First-principles data

- ordered MgS0.5Se0.5 (P3m1): DFT-PBEsol atomic volume 24.3 Å3/atom
- ideal β-cristobalite GeO2 (Fd-3m): DFT-r2SCAN atomic volume 21.3 Å3/atom; vs experiment: GeO2 (P42/mnm): volume 9.23 Å³/atom (diffraction)